{"formula": "CsCl-type cesium auride", "sg": "Pm-3m", "expt.": "a = 4.262 Å (CsCl type)", "xc": "PBE0", "a [Å]": 4.373}
{"formula": "cotunnite-type SrH2", "sg": "Pnma", "expt.": "a = 6.361, b = 3.857, c = 7.303 Å (293 K, diffraction, on the paper's own axes)", "xc": "r2SCANh", "a [Å]": 6.347, "b-axis lattice constant [Å]": 3.842, "length of lattice vector c [Å]": 7.301}
{"formula": "LiLuF4", "sg": "I41/a", "expt.": "a = 5.13, c = 10.55 Å", "xc": "MS2", "a [Å]": 5.120, "length of lattice vector c [Å]": 10.510}
{"formula": "rutile nickel difluoride", "sg": "P42/mnm", "expt.": "a = 4.65, c = 3.083 Å (rutile)", "xc": "r²SCAN", "a [Å]": 4.650, "length of lattice vector c [Å]": 3.069}
{"formula": "filled skutterudite LaRu4P12", "expt.": "a = 8.06 Å (filled skutterudite, high-pressure synthesis)", "xc": "vdW-DF-cx", "a [Å]": 8.058}
{"formula": "CeRu4Sb12", "sg": "Im-3", "expt.": "a = 9.266 Å (X-ray diffraction)", "xc": "PBE0", "a [Å]": 9.265}
{"formula": "zinc-blende CdTe", "sg": "F-43m", "expt.": "a = 6.481 Å (cubic)", "xc": "r2SCAN+rVV10", "a [Å]": 6.520}
{"formula": "Ta4AlC3", "sg": "P63/mmc", "expt.": "a = 3.08, c = 23.7 Å (MAX phase)", "xc": "BLYP", "a [Å]": 3.178, "length of lattice vector c [Å]": 24.380}
{"formula": "Cd4P2I3", "sg": "Pbca", "expt.": "a = 12.654, b = 12.89, c = 12.725 Å (diffraction, on the paper's own axes)", "xc": "optB86b-vdW", "a [Å]": 12.630, "b-axis lattice constant [Å]": 12.967, "length of lattice vector c [Å]": 12.724}
{"formula": "Be3Mn4Si3O12S", "sg": "P-43n", "expt.": "a = 8.294 Å (helvine)", "xc": "GGA-PBEsol", "a [Å]": 8.217}
{"formula": "wurtzite-derived Zn2PN3", "expt.": "a = 9.418, b = 5.44, c = 4.948 Å (powder X-ray diffraction, on the paper's own axes)", "xc": "r2SCAN+D3", "a [Å]": 9.294, "b-axis lattice constant [Å]": 5.427, "length of lattice vector c [Å]": 4.913}
{"formula": "apatite calcium fluoride phosphate", "expt.": "a = 9.36, c = 6.88 Å (apatite, X-ray diffraction)", "xc": "GGA-PBE", "a [Å]": 9.503, "length of lattice vector c [Å]": 6.913}
{"formula": "potassium trimolybdate", "sg": "C2/c", "xc": "r²SCAN", "a [Å]": 14.011, "b-axis lattice constant [Å]": 7.930, "length of lattice vector c [Å]": 8.904, "lattice angle β [deg]": 98.98}
{"formula": "cobalt niobate", "sg": "Pbcn", "expt.": "a = 14.134, b = 5.702, c = 5.038 Å (orthorhombic columbite, 2.5 K, Pbcn setting, diffraction, on the paper's own axes)", "xc": "PBE+U", "a [Å]": 14.276, "b-axis lattice constant [Å]": 5.815, "length of lattice vector c [Å]": 5.083}
{"formula": "barium hexaboride", "sg": "Pm-3m", "expt.": "a = 4.262 Å", "xc": "revTPSS", "a [Å]": 4.248}
{"formula": "cubic zirconium oxide", "sg": "Fm-3m", "expt.": "a = 5.11 Å (cubic)", "xc": "B3LYP", "a [Å]": 5.117}